crystal  symmetry  case  method  remark  result  experiment
VOCl2Br  C2/m  -  r²SCAN+D3(BJ)  -  lowest optical phonon at the zone centre (negative if imaginary) -427.2 cm⁻¹  -
orthorhombic BaSi2  Pnma  +0.8% biaxial strain in the (010) plane  GW (G₀W₀@r²SCAN)  -  calculated band gap 1.47 eV  unstrained BaSi2 (Pnma): band gap = 1.24 eV (diffuse reflectance)
BaZn2AgGa  I4mm  -  AM05  -  density of states within about 0.4 eV of the Fermi level 0.530 states/eV per atom; energy of mixing from BaZn3Ga and BaAg3Ga in the I4mm structure -7.272 meV/atom  -
Al3BN4  P-43m, cubic  +0.5% (110) biaxial strain  LDA  -  volume 9.1 Å³ per atom  -
Ga2AlPSb2  P3m1  -  LDA  doubtful: it includes the strain energy of another functional's geometry  energy of formation -0.14 eV per atom  -
La2Ni2Sn  Immm, orthorhombic  -  HSE06  without LO-TO splitting  top optical phonon 144 cm⁻¹  -
Li5CuO4  C2/m, monoclinic  -  MACE-MPA-0 (machine-learned potential)  without LO-TO splitting  top optical phonon 582 cm⁻¹  -
NiAu2  I4/mmm, tetragonal  -  PET-OMat-S (machine-learned potential)  -  elastic constant C44 54.33 GPa; Poisson's ratio (Hill average) 0.403; longitudinal speed of sound in a polycrystal 3.437 km/s; transverse speed of sound in a polycrystal 1.385 km/s; elastic Debye temperature 187.4 K  -
periclase (magnesia)  -  uniaxial [111] strain of +1.5%  DD-RSH-CAM  -  calculated smallest direct gap 8.307 eV  unstrained MgO (rock-salt, Fm-3m): band gap = 7.8 eV (approximate)
YAlSn  P-6m2, hexagonal  -  vdW-DF3-opt1  -  energy of formation -0.49 eV per atom  -
ZrInSe  P4/nmm  -  PBEsol  -  energy of formation -0.81 eV per atom  -
ZrAuIn  P6_3/mmc, hexagonal  -  mTASK  -  density of states within about 0.2 eV of the Fermi level 0.277 states/eV per atom  -
NbZr2C  Cmcm, orthorhombic  -  mBEEF  -  density of states within about 0.2 eV of the Fermi level 0.787 states/eV per atom  -
Sc4ZrTiIn6  I4/mmm  -  HISS  -  density of states within about 0.4 eV of the Fermi level 0.356 states/eV per atom; spin polarisation near the Fermi level 16.28 %; largest spin moment on one atom 1.464 μB  -
wurtzite aluminum nitride  -  -2.4% (10-10) biaxial strain  MEAM (force field)  -  energy relative to the unstrained cell 10.32 meV/atom; mean in-plane stress, positive in tension -6.420 GPa  -
Ti2S2SeTe  P3m1, trigonal  -  r²SCAN+rVV10  -  energy of formation -1.34 eV per atom  -
SrCaAl4O8  F-43m, cubic  -  r2SCAN  -  energy of formation -3.08 eV per atom  -
chalcopyrite InGaP2  I-42d, tetragonal  -  HSE06  -  calculated band gap 2.00 eV  InGaP2 (phase not stated): band gap = 1.83 eV (p-type layer in tandem cell)
ZnInAsTe  R3m  -  PET-OMAD-S (machine-learned potential)  -  lowest optical phonon at the zone centre (negative if imaginary) 38.13 cm⁻¹  -
Sc2YN3  Pmmn, orthorhombic  -  LDA  -  energy of formation -2.22 eV per atom  -
BaRh2GeAs  I4mm  -1.5% biaxial strain in the (001) plane  PBEsol+DMFT  -  largest lasting moment of a d shell in the paramagnet 0.000 μB; largest instantaneous moment of a d shell 1.190 μB; mass enhancement of the quasiparticles 1.049  -
Rb4Au4Se2TeS  Imm2  -  MACE-MPA-0 (machine-learned potential)  -  volume 35.4 Å³ per atom  -
Zr2Se  P63/mmc  -  HSE06  -  density of states within about 0.2 eV of the Fermi level 0.412 states/eV per atom  -
zinc-blende GaAs  F-43m  -  AM05  without LO-TO splitting  top optical phonon 268 cm⁻¹  highest zone-centre phonon = 267.5 cm⁻¹ (zone-centre TO phonon)